formula, space group, method, result, expt.
monoclinic Mg2Sn2As3P, #5, Boltzmann equation in r2SCAN, "relative coherence contribution to the lattice thermal conductivity at 300 K (r2SCAN) 0.50 %; κL anisotropy (max/min) at 300 K from the r²SCAN phonon BTE 1.19; lowest directional κL at 300 K (r2SCAN, phonon BTE) 11.81 W/mK; mean phonon Γ/ω (r2SCAN, 300 K) 0.8 %; average lattice thermal conductivity at 300 K from the Boltzmann transport equation with r2SCAN 12.74 W/mK", -
beta-NaFeO2-type magnesium silicon nitride, -, Boltzmann equation in r2SCAN, "relative coherence contribution to the lattice thermal conductivity at 300 K (r2SCAN) 0.53 %; κL anisotropy (max/min) at 300 K from the r²SCAN phonon BTE 1.13; lowest directional κL at 300 K (r2SCAN, phonon BTE) 53.65 W/mK; mean phonon Γ/ω (r2SCAN, 300 K) 0.4 %; average lattice thermal conductivity at 300 K from the Boltzmann transport equation with r2SCAN 58.30 W/mK", "thermal conductivity 23 W/(m K) (ceramic, 300 K)"
monoclinic AgMg2InS4, #8, Boltzmann equation in r2SCAN, "relative coherence contribution to the lattice thermal conductivity at 300 K (r2SCAN) 7.70 %; κL anisotropy (max/min) at 300 K from the r²SCAN phonon BTE 2.23; lowest directional κL at 300 K (r2SCAN, phonon BTE) 1.15 W/mK; mean phonon Γ/ω (r2SCAN, 300 K) 3.1 %; average lattice thermal conductivity at 300 K from the Boltzmann transport equation with r2SCAN 1.80 W/mK", -
rhombohedral Li2Mg3Si2, #160, Boltzmann equation in r2SCAN, "relative coherence contribution to the lattice thermal conductivity at 300 K (r2SCAN) 13.06 %; κL anisotropy (max/min) at 300 K from the r²SCAN phonon BTE 1.09; lowest directional κL at 300 K (r2SCAN, phonon BTE) 3.26 W/mK; mean phonon Γ/ω (r2SCAN, 300 K) 3.1 %; average lattice thermal conductivity at 300 K from the Boltzmann transport equation with r2SCAN 3.36 W/mK", -
monoclinic Cu2ZnSiTeS3, #8, Boltzmann equation in r2SCAN, "relative coherence contribution to the lattice thermal conductivity at 300 K (r2SCAN) 1.70 %; κL anisotropy (max/min) at 300 K from the r²SCAN phonon BTE 1.27; lowest directional κL at 300 K (r2SCAN, phonon BTE) 5.11 W/mK; mean phonon Γ/ω (r2SCAN, 300 K) 2.9 %; average lattice thermal conductivity at 300 K from the Boltzmann transport equation with r2SCAN 5.65 W/mK", -
BaY2O4, Pnma, Boltzmann equation in r2SCAN, "relative coherence contribution to the lattice thermal conductivity at 300 K (r2SCAN) 7.13 %; κL anisotropy (max/min) at 300 K from the r²SCAN phonon BTE 2.55; lowest directional κL at 300 K (r2SCAN, phonon BTE) 3.39 W/mK; mean phonon Γ/ω (r2SCAN, 300 K) 2.1 %; average lattice thermal conductivity at 300 K from the Boltzmann transport equation with r2SCAN 5.34 W/mK", "thermal conductivity 3.9 W/(m K) (polycrystal, 88% dense, 298 K, laser flash with Neumann-Kopp heat capacity)"
Ba3Sn2O7, I4/mmm, Boltzmann equation in r2SCAN, "relative coherence contribution to the lattice thermal conductivity at 300 K (r2SCAN) 5.46 %; κL anisotropy (max/min) at 300 K from the r²SCAN phonon BTE 1.88; lowest directional κL at 300 K (r2SCAN, phonon BTE) 3.32 W/mK; mean phonon Γ/ω (r2SCAN, 300 K) 2.3 %; average lattice thermal conductivity at 300 K from the Boltzmann transport equation with r2SCAN 5.28 W/mK", -
wurtzite ZnTe, P63mc, Boltzmann equation in r2SCAN, "relative coherence contribution to the lattice thermal conductivity at 300 K (r2SCAN) 0.27 %; κL anisotropy (max/min) at 300 K from the r²SCAN phonon BTE 1.03; lowest directional κL at 300 K (r2SCAN, phonon BTE) 15.67 W/mK; mean phonon Γ/ω (r2SCAN, 300 K) 1.0 %; average lattice thermal conductivity at 300 K from the Boltzmann transport equation with r2SCAN 15.85 W/mK", "ZnTe (cubic, F-43m): thermal conductivity 0.18 W/(cm K) (300 K)"
monoclinic Cu2ZnSnTe2Se2, #5, Boltzmann equation in r2SCAN, "relative coherence contribution to the lattice thermal conductivity at 300 K (r2SCAN) 1.55 %; mean phonon Γ/ω (r2SCAN, 300 K) 1.9 %", -
La2SiP, Cmcm, Boltzmann equation in r2SCAN, "relative coherence contribution to the lattice thermal conductivity at 300 K (r2SCAN) 0.86 %; mean phonon Γ/ω (r2SCAN, 300 K) 0.9 %", -